First-principles data

In the lab, undoped GaAs (F-43m) shows a band gap of 1.42 eV (296 K, photoluminescence peak). Calculations on Zn_Ga in wurtzite GaAs (1 in 24) with rSCAN yield a calculated widest gap near the Fermi level of 0.578 eV and a calculated gap between filled and empty levels of 0.000 eV.
Calculations on Ta_Ti^0 (site 3 of 4) in Ti4TaNbRu6 (space group I4mm) (24-atom cell) with PBE (remark: doubtful) yield a density of states within about 0.4 eV of the Fermi level of 0.739 states/eV per atom.
Calculations on a (0 0 1)-oriented rock salt YN surface (12.3 Å film) with PET-MAD-S 1.6 (machine-learned potential) yield a surface energy of 1.16 J/m².
Calculations on H_i^0 in rutile SnO2 (space group P42/mnm) (24-atom cell) with PBE yield a largest shift of a host atom of 0.351 Å.
With PBEsol, we obtain for a neutral Sn-on-Se antisite in TiSn3S4Se4 (space group C2/m) (24-atom cell) a density of states within about 0.4 eV of the Fermi level of 0.286 states/eV per atom.
With r²SCAN, we obtain for Br_Te (next to 3 Au and 1 In) in AuInTe2 (space group R3m) (1 in 14) a mean distance from the doped site to its 4 nearest neighbours of 3.218 Å and a change in volume per atom of 0.920 %.
With PBEsol, we obtain for SrCaZrRuO6 (space group I-4) a volume of 12.4 Å³ per atom.
Calculations on GaVC2 (space group P63mc) with PBE (remark: doubtful) yield a formation energy of 0.42 eV per atom.
Calculations on a (11-20)-oriented CdZnS2 surface (space group R3m) (8.0 Å film) with PBEsol+D3(BJ) yield an electron affinity of 4.18 eV.
With PBEsol, we obtain for a (101) film of Ta2Si (about 10 Å thick, with Zr for the outermost Si) a density of states within about 0.2 eV of the Fermi level of 0.703 states/eV per atom.
Calculations on HfZr2S6 (space group C2/m) with PET-OMat-S+D3(BJ) (machine-learned potential) yield a bulk modulus of 42 GPa.
Calculations on Cd2AsBr (space group P3m1) with MACE-MPA-0 (machine-learned potential) yield an elastic constant C11 of 51.43 GPa, an elastic constant C12 of 38.08 GPa, an elastic constant C13 of 30.77 GPa, an elastic constant C33 of 79.14 GPa and an elastic constant C44 of 2.31 GPa.